Computed values

TASK run on ordered Ba0.5Sr0.5La2MgO5 (space group I422, No. 97) finished: m_e* = 1.01 m_e
AM05 run on CuAu-ordered AlCuS2, at 9 GPa finished: average volume per atom = 17 Å³/atom [observed: AlCuS2 (I-42d) at ambient pressure: volume 18.38 Å³/atom (diffraction)]
SG4 run on NbPd5Zn intermetallic (space group P4/mmm, No. 123) finished: E_form = -0.4 eV per atom
LDA run on TaNbAgNi intermetallic (space group P4mm, No. 99) finished: E_form = 0.1 eV per atom